Computed values

With PBE+D3(BJ), we obtain for HfSSe (P3m1) (remark: without LO-TO splitting) a highest optical phonon frequency at Γ of 304 cm-1.

With DFT-PBE, we obtain for TaNbSe5 (I4mm) a ρ_calc of 3.953 g/cm3, an average nearest-neighbor distance of 2.451 Å, an a of 6.842 Å, a c of 12.00 Å and a mean Se-site bond distance (CN = 2) of 2.474 Å.

Calculations on MgY6Ag (P-6m2) with RPBE yield a V/N of 30.0 Å³ per atom.

With PBE+D3(BJ), we obtain for TaWSe4 (P-6m2) a ρ_calc of 9.206 g/cm3, an average nearest-neighbor distance of 2.563 Å, an a of 3.361 Å, a c of 12.55 Å and a mean W-site bond distance (CN = 6) of 2.547 Å. As measured, W0.50Ta0.50Se2 (alloy, CdCl2 type, R-3m) has a density of 8.999 g/cm³ (powder, X-ray density).

Calculations on In4AlAs5 (R3m) with PET-MAD-S 1.6+D3(BJ) (machine-learned potential) (remark: without LO-TO splitting) yield a highest optical phonon frequency at Γ of 369 cm-1.

With DFT-PBE, we obtain for MoAg (Cmmm) ((010) biaxial strain, ε = +2.4%) a mean density of states in a window of roughly ±0.2 eV centred on EF of 0.668 states/eV per atom and a mean Fermi speed of 5.595 10⁵ m/s.

With r2SCAN+rVV10, we obtain for MnHfO3 (R-3) a net magnetization of 0.00 μB per atom.

With DFT-PBE, we obtain for sodium niobate (R3c) a bulk modulus of 103 GPa. When NaNbO3 (Pbcm) is measured, the bulk modulus is 157.5 GPa (298 K).

With DFT-PBEsol, we obtain for LaYAl2O6 (P4/mmm) (sheared by +1.5% between the [110] and [001] axes) a CBM effective mass of 0.50 m0.

Calculations on AgCuBr2 (P3m1) with DFT-PBEsol yield an a of 4.063 Å, a c of 7.023 Å, a ρ_calc of 5.477 g/cm3 and an average nearest-neighbor distance of 2.477 Å.

With DFT (LDA), we obtain for ordered Ge0.25Si0.75O2 (C2) ((001) biaxial strain, ε = -0.8%) a maximum first-shell Si–neighbour separation r_max of 1.620 Å and a perpendicular strain ε⊥ along the (001) normal of -0.088 %.

Calculations on lonsdaleite silicon with DFT-PBE yield a minimum optical phonon frequency ω_min at the Γ point (imaginary modes negative) of 102.1 cm-1.

With DFT-PBEsol, we obtain for Pb2SSe (R-3m) (+1.5% biaxial strain in the (0001) plane) a perpendicular strain ε⊥ along the (0001) normal of -1.646 %.

Calculations on Li2TaNbS6 (R3) ((0001) biaxial strain, ε = -1%) with DFT-PBE (remark: without LO-TO splitting) yield a highest optical phonon frequency at Γ of 444 cm-1.

With PET-OMat-S (machine-learned potential), we obtain for Be3CdS2Se2 (R3m) an elastic stiffness c44 of 31.01 GPa.

Calculations on ordered CdS0.1Se0.9 (Cm) (sheared by +4.5% between the [010] and [100] axes) with DFT-r2SCAN yield a harmonic mean of the directional hole effective masses of 0.262 m0.

Calculations on MgAgAs-type LuAuSn (under 2 GPa) with PBE+SOC yield a mean density of states in a window of roughly ±0.2 eV centred on EF of 0.089 states/eV per atom.

With PET-OMAD-S (machine-learned potential), we obtain for B1 indium nitride a V/N of 12.6 Å³ per atom. In the lab, InN (P63mc) shows a volume of 15.39 Å³/atom (diffraction).

Calculations on Nb3Fe3Ga2C2 (P-4m2) with DFT-PBE yield a ρ_calc of 7.456 g/cm3, an average nearest-neighbor distance of 2.168 Å, an a of 4.095 Å, a c of 8.098 Å and a mean Nb-site bond distance (CN = 2) of 2.075 Å.

Calculations on B2 TiAl (Pm-3m) with DFT-PBEsol (remark: without LO-TO splitting) yield a highest optical phonon frequency at Γ of 323 cm-1.

Calculations on GdScSi4 (I-4m2) (in the unit cell of GdYSi4) with DFT (LDA) yield a net magnetization of 1.12 μB per atom.

With PET-OMAD-S (machine-learned potential), we obtain for Ti2VC3 (Immm) a minimum optical phonon frequency ω_min at the Γ point (imaginary modes negative) of 224.6 cm-1.

With WC, we obtain for wurtzite aluminum phosphide (P63mc) (remark: without LO-TO splitting) a highest optical phonon frequency at Γ of 439 cm-1.

With DFT-PBE, we obtain for PbZn2S2Se (P3m1) a formation enthalpy of -0.60 eV/atom.

Calculations on Mo2Se3Te (P3m1) (-3% biaxial strain in the (0001) plane) with PET-OMAD-S+D3(BJ) (machine-learned potential) (remark: without LO-TO splitting) yield a highest optical phonon frequency at Γ of 361 cm-1.

Calculations on Sn2SiGeO8 (P1) ((010) biaxial strain, ε = -1.6%) with DFT-r2SCAN yield a theoretical smallest direct gap of 3.261 eV.

Calculations on beta-indium monoselenide with PBEsol+D3 yield a harmonic mean of the directional hole effective masses of 0.095 m0, a Hill shear modulus of 15.41 GPa, a Young's modulus (Voigt–Reuss–Hill average) of 39.93 GPa, an elastic stiffness c11 of 66.14 GPa and an elastic stiffness c12 of 24.40 GPa. Experiment gives InSe (gamma-rhombohedral, R3m) a hole mass of 0.17 m_e (along c, quoted measured value from earlier work).

With DFT-PBE, we obtain for Mo2MnB2 (P4/mbm) a V/N of 10.6 Å³ per atom.

Calculations on ScTaCl8 (P2) with DFT-PBE yield a theoretical band gap Eg of 1.99 eV.

Calculations on ZrSSe (P3m1) with PBE0 yield a theoretical band gap Eg of 1.74 eV. When ZrSSe (P-3m1) is measured, the band gap is 1.46 eV (single crystal, n-type, approximate).

Calculations on Sn3CdMgSe5 (Cm) with DFT (LDA) yield a formation enthalpy of -0.53 eV/atom.

Calculations on AlB7P8 (Fmm2) with HSE06@PBE yield a theoretical band gap Eg of 1.10 eV.